Calculations on Sn6Ge2TeSe7 (space group I4/mmm) with DFT-r2SCAN yield an atomic volume of 26.6 A^3/atom.

Calculations on hexagonal Mg4CuPdGe2 (space group No. 187) with PET-MAD-S 1.6 (machine-learned potential) yield an atomic volume of 17.8 A^3/atom.

With BEEF-vdW, we obtain for monoclinic Mg8Pt4Pd2ZnIn (space group No. 10) an atomic volume of 17.1 A^3/atom.

With DFT-PBEsol, we obtain for monoclinic Ge3Si4C3 (space group No. 8) (under an applied pressure of 8 GPa) an atomic volume of 13.1 A^3/atom.

With r2SCAN+D3(BJ), we obtain for triclinic C14H16Cl2N2O6 (space group No. 2) (-2.4% isotropic strain within the (100) plane) an atomic volume of 9.1 A^3/atom. Measurements on unstrained C14H16Cl2N2O6 (P-1) find a volume of 9.91 Å³/atom (180 K, diffraction).

With PET-OMAD-S (machine-learned potential), we obtain for AlBN2 (space group R3m) an atomic volume of 8.2 A^3/atom.

With SevenNet-l3i5 (machine-learned potential), we obtain for rhombohedral Au9In3Bi2Sb (space group No. 146) (under an applied pressure of 2 GPa) an atomic volume of 22.8 A^3/atom.

With PET-OMat-S (machine-learned potential), we obtain for rhombohedral Rb2K2CdP2 (space group No. 166) an atomic volume of 39.2 A^3/atom.

With DFT-HSE06, we obtain for Pb2MgZnTe4 (space group Pm) an atomic volume of 38.2 A^3/atom.

With r2SCAN+D4, we obtain for triclinic C12H14N4O6Zn (space group No. 2) (under an applied pressure of 2 GPa) an atomic volume of 8.5 A^3/atom. As measured, C12H14N4O6Zn (P-1) at ambient pressure has a volume of 9.92 Å³/atom (293 K, diffraction).

With DFT (LDA), we obtain for monoclinic C8H4Br2O2 (space group No. 15) an atomic volume of 11.5 A^3/atom. In experiments on C8H4Br2O2 (C2/c), the volume is 13.29 Å³/atom (200 K, diffraction).

Calculations on orthorhombic Ag2SnS2Te (space group No. 36) (+1% uniaxial strain parallel to [100]) with AM05 yield an atomic volume of 26.8 A^3/atom.